When EuPt4In4 in P63/mmc is calculated with PBE+U, the unit-cell edge length a is 4.642 angstrom and the unit-cell edge length c is 20.66 angstrom.

When ordered Cd0.25Zn0.75S in P3m1 (+2.4% uniaxial strain along [0001]) is calculated with PBEsol0, the computed band-gap energy is 3.02 eV. In the lab, Cd0.25Zn0.75S (alloy, P63mc) shows a band gap of 3.2 eV (film, optical absorption).

When wurtzite cadmium(II) sulfide (+6.75% shear strain between [11-20] and [0001]) is calculated with DFT (LDA), the computed band-gap energy is 0.93 eV. Experimentally, unstrained CdS (P63mc) has a band gap of 2.4 eV (295 K).

When GaB5N5P in P3m1 (-1.2% biaxial strain in the (0001) plane) is calculated with DFT-PBE, the unit-cell edge length a is 2.746 angstrom, the unit-cell edge length c is 14.02 angstrom, the ρ is 4.077 g/cc, the average nearest-neighbor distance ⟨d_NN⟩ is 1.619 angstrom, the shortest P nearest-neighbour distance is 1.805 angstrom and the maximum distance from P to its first-shell neighbors is 1.973 angstrom.

We ran DFT (LDA) on MgGeN2 in R3m and found that its CBM effective mass is 0.14 m₀.

We ran DFT-PBE on ZnGeO3 (zinc metagermanate) in Ibam (on the lattice of ZnSiO3) and found that its average nearest-neighbor distance ⟨d_NN⟩ is 1.798 angstrom and its ⟨d_NN⟩ (Ge site, 4-fold coordination) is 1.757 angstrom.

We ran DFT-PBEsol on ordered Ni2Ge0.75Si0.25 in Imm2 (at 3 GPa) and found that its maximum distance from Ni to its first-shell neighbors is 2.637 angstrom and its relative change in volume ΔV/V_0 is -1.407 %.

When alpha-NaVO3 in C2/c (+2% biaxial strain in the (001) plane, other dimensions held) is calculated with PET-MAD-S 1.6 (machine-learned potential), the strain energy per atom is 2.447 meV per atom and the mean in-plane stress (negative in compression) is 1.337 GPa.